Calculated properties

rVV10 run on NiGaS2Br2 (#25), neutral S vacancy (V_S) (site 2 of 2), 24-atom host supercell, chemical potentials taken from the elemental phases finished: formation enthalpy = 0.94 eV
PBE+D3(BJ) run on In2S3 (#166), two-dimensional structure, 3-layer finished: cleavage energy = 0.35 J/m^2
DFT-LDA run on MoSeTe (#156), two-dimensional structure, 1 ML (remark: doubtful) finished: ionization potential = 5.61 eV
DFT (r2SCAN) run on GeSi3 (Cm) finished: a = 13.97 angstrom, unit-cell parameter b = 3.884 angstrom, c = 6.404 angstrom, D_calc = 3.023 g/cm^3, average nearest-neighbor distance = 2.352 angstrom, lattice parameter β (conventional cell) = 97.29 deg
DFT-LDA run on GaAlSb2 (#115) finished: volume = 28.5 Å^3/atom
RPBE run on AuCu2AsS4 (P-42m), Ge substituting for As, 1 in 4 (remark: doubtful) finished: density of states within about 0.4 eV of the Fermi energy = 0.428 states/eV per atom
DFT-LDA run on TlI (I4/mmm), neutral Tl vacancy, under +1% of biaxial strain in the (001) plane, 32-atom cell finished: calculated largest energy gap near the Fermi level = 2.027 eV, calculated energy gap between occupied and unoccupied states = 0.000 eV; vs expt.: undoped TlI (Cmcm): band gap 2.8 eV
DFT (PBE) run on NaLiNb2O6 (#146) (remark: doubtful: it includes the strain energy of another functional's geometry) finished: formation energy = -2.51 eV atom⁻¹
optB88-vdW run on Ga2YInAl2N6 (Cm) (remark: doubtful: the cell and its end members may not have kept one structure) finished: mixing enthalpy with respect to C2/m GaInAlN3 and C2/m GaYAlN3 = -2.134 meV/atom
PBE+D3(BJ) run on TaWS4 (#8), two-dimensional structure, 2-layer finished: work function Φ = 5.84 eV
DFT (PBEsol) run on ZrTiSi2 (Pmn21), (010) surface, 20.1 Å film finished: average nearest-neighbor distance = 2.509 angstrom, slab thickness d between the centres of the outermost atoms = 18.57 angstrom, minimum interatomic distance = 2.398 angstrom
DFT (PBEsol) run on ZnPt(001) (#198), film thickness 9.7 Å finished: average nearest-neighbor distance = 2.533 angstrom, slab thickness d between the centres of the outermost atoms = 8.119 angstrom, minimum interatomic distance = 2.480 angstrom
DFT (PBEsol) run on Sr2AuC, slab cut parallel to the (001) plane, thickness: approx. 10 Å finished: density of states within about 0.2 eV of the Fermi energy = 0.968 states/eV per atom
MACE-MPA-0 (machine-learned potential) run on Sb3As4P (#160) (remark: doubtful: it relaxed to a cell whose proportions differ from the given one's by over 8%) finished: Hill-averaged shear modulus GH = 15.64 GPa, Hill-averaged Young's modulus = 41.41 GPa, stiffness matrix element C11 = 85.46 GPa, stiffness matrix element C12 = 29.33 GPa, stiffness matrix element C13 = 32.17 GPa, stiffness matrix element C33 = 35.06 GPa
DFT (PBE) run on YCuCoP2(100) (#119), film thickness 3.9 Å finished: work function Φ = 4.52 eV
PET-OMAD-S (machine-learned potential) run on Li6CdTl5 (P3m1), Sn substituting for Tl (site 5 of 5), 1 in 15 finished: ΔE_sub = -0.34 eV
SCAN run on beta-BaFe2S4, neutral Ba interstitial (Ba_i), 28-atom host supercell, chemical potentials taken from the elemental phases (remark: doubtful: it includes the strain energy of another functional's geometry) finished: formation enthalpy = -0.86 eV
optB88-vdW run on InGaTe2 (#166) finished: density of states within about 0.4 eV of the Fermi energy = 0.375 states/eV per atom
DFT (r2SCAN) run on HfTa3C4 (#221), O replacing C (O_C) (next to 2 Hf and 4 Ta), 1 of 16 replaced finished: density of states within about 0.4 eV of the Fermi energy = 0.295 states/eV per atom
DFT (PBE) run on AlCl3, sheet finished: EA = 2.47 eV
PBE+D3(BJ) run on SnNb2S6 (C2/m), sheet, 2 layers finished: cleavage energy = 0.54 J/m^2
DFT-LDA run on SiC (#44) (remark: doubtful: the gap is so narrow that the bands may be inverted) finished: me* = 0.32 m_0; vs expt.: SiC (α, wurtzite, P63mc): electron mass 0.6 m_e
hybrid DFT (HSE06) run on Ba2SrPbTi4O12 (#8) finished: calculated VBM–CBM gap = 3.69 eV
DFT (PBEsol) run on SnGe4C (P3m1), Sb substituting for Sn, 1 in 4 finished: density of states within about 0.4 eV of the Fermi energy = 0.202 states/eV per atom
DFT (PBE) run on Ni2InSn(110) (#225), film thickness 9.0 Å finished: density of states within about 0.2 eV of the Fermi energy = 0.589 states/eV per atom
DFT (PBEsol) run on HfWO4 (#123) finished: volume = 10.1 Å^3/atom
DFT (PBE) run on InGaO3 (R-3), neutral In-on-Ga antisite, 40-atom cell finished: calculated largest energy gap near the Fermi level = 1.560 eV, calculated energy gap between occupied and unoccupied states = 1.560 eV; vs expt.: undoped InGaO3 (β-Ga2O3 type, C2/m): band gap 3.3 eV (approximate)
AM05 run on Nb3AsP2(010) (#44), film thickness 10.1 Å finished: density of states within about 0.2 eV of the Fermi energy = 0.614 states/eV per atom
PBE+D3(BJ) run on BiSbTe3 (R3m), neutral Sb vacancy, 35-atom cell, from the pure elements (remark: doubtful) finished: formation enthalpy = 1.67 eV
RPBE run on TiO2(B) (#12), (110) surface plane, film thickness 7.1 Å (remark: doubtful: it includes the strain energy of another functional's geometry) finished: surface energy = 0.38 J/m^2; vs expt.: TiO2 (rutile, P42/mnm): mean surface energy 2.2 J/m² (surface enthalpy)
DFT (PBEsol) run on TiNbCN(110) (#123), film thickness 6.5 Å finished: work function Φ = 3.40 eV
r²SCAN+D3(BJ) run on SiS2 (#137) finished: volume = 20.7 Å^3/atom; vs expt.: SiS2 (I-42d): volume 21.34 Å³/atom (diffraction)